Task: estimate the PBEsol result for intermetallic Ti3MoCo2 (space group P-3m1, no. 164) (cell parameters taken from Ti3MoRh2).
Answer: calculated bandgap energy 0.0 eV

Task: estimate the r²SCAN+D3(BJ) result for Bi1 Ge1 Se1 (space group C2/m, no. 12) (remark: doubtful: the gap is so narrow that the bands may be crossed or inverted).
Answer: calculated bandgap energy 0.0 eV

Task: estimate the M06-SX result for Nb3 Si2 Sn2 Ti1 (space group P-3m1, no. 164) (5% unlike-species pairs, P-3m1 ordering).
Answer: calculated bandgap energy 0.0 eV

Q: What does r2SCAN give for CdHgZn4S6 (space group P3m1)?
A: The calculated bandgap energy is 1.2 eV.

Task: estimate the PBEsol result for a sheet of ZnCl2.
Answer: calculated bandgap energy 4.6 eV

Q: What does PBEsol+DMFT give for C38-type manganese aluminum germanide (under uniaxial strain of +1% in the [100] direction)?
A: The calculated bandgap energy is 0.0 eV.
In experiments on unstrained MnAlGe (P4/nmm), the band gap is 0 eV (metallic, no gap).

Task: estimate the HSE06 result for Cd3 Pb2 Se1 Te4 (space group I4mm, no. 107).
Answer: calculated bandgap energy 0.0 eV

Task: estimate the B3LYP result for SrV2O6 (strontium metavanadate) (space group P-31m, no. 162).
Answer: calculated bandgap energy 3.3 eV

Task: estimate the HSE06 result for Li2 Na2 O2 S2 Ti1 (space group C2/m, no. 12) (at p = 16 GPa).
Answer: calculated bandgap energy 0.9 eV

Task: estimate the LDA result for B1 Ga1 N2 (space group P-6m2, no. 187) (at p = 4 GPa).
Answer: calculated bandgap energy 0.8 eV

Task: estimate the SCAN+rVV10 result for SmMn2Sn2 (space group I4/mmm).
Answer: calculated bandgap energy 0.0 eV

Q: What does DD-RSH-CAM give for MgZn2Te3 (magnesium zinc telluride) (space group Cm, no. 8)?
A: The calculated bandgap energy is 2.5 eV.

Task: estimate the LMBJ result for ordered ZnS0.25Se0.75 (space group Amm2, no. 38) (under uniaxial strain of -0.5% in the [010] direction).
Answer: calculated bandgap energy 2.9 eV

Task: estimate the HSE06 result for RbCl2 (rubidium chloride) (space group I4/mmm, no. 139).
Answer: calculated bandgap energy 4.2 eV

Q: What does TASK give for Mo1 Se2 Sn3 Te6 (space group P3m1, no. 156)?
A: The calculated bandgap energy is 0.0 eV.

Q: What does PBEsol give for CaLaSe2 (calcium lanthanum selenide) (space group P4/mmm, no. 123) (-0.75% isotropic strain within the (001) plane)?
A: The calculated bandgap energy is 0.0 eV.

Q: What does HSE06 give for intermetallic AgAl4 (space group R-3m, no. 166) (under uniaxial strain of -1.2% in the [1-100] direction)?
A: The calculated bandgap energy is 0.0 eV.

Task: estimate the HSE06 result for CsOsF6 (caesium hexafluoroosmate(V)) (space group R-3m, no. 166) (under uniaxial strain of +1% in the [1-100] direction).
Answer: calculated bandgap energy 3.7 eV

Task: estimate the GW (G0W0@HSE06) result for Ga2InPAs2 (space group Imm2).
Answer: calculated bandgap energy 1.6 eV

Task: estimate the r²SCANh result for S1 Se2 Te2 Zn5 (space group P1, no. 1) (61% unlike-species pairs, P1 ordering).
Answer: calculated bandgap energy 2.4 eV

Q: What does HSE06 give for intermetallic V3Ru2Fe2 (space group C2/m, no. 12) (parallel magnetic moments)?
A: The calculated bandgap energy is 0.0 eV.

Q: What does WC+SOC give for rock-salt cadmium monoxide (under uniaxial strain of -1.5% in the [001] direction)?
A: The calculated bandgap energy is 0.0 eV.
When unstrained CdO (rocksalt, Fm-3m) is measured, the band gap is 0.84 eV (300 K, indirect).

Task: estimate the LDA result for Ba2PtO2F2 (space group I4/mmm) (-2.4% biaxial strain in the (110) plane).
Answer: calculated bandgap energy 0.0 eV

Task: estimate the HSE06 result for Ca8Te3SeH8 (space group C2/m) (on the lattice of Sr8Te3SeH8).
Answer: calculated bandgap energy 1.9 eV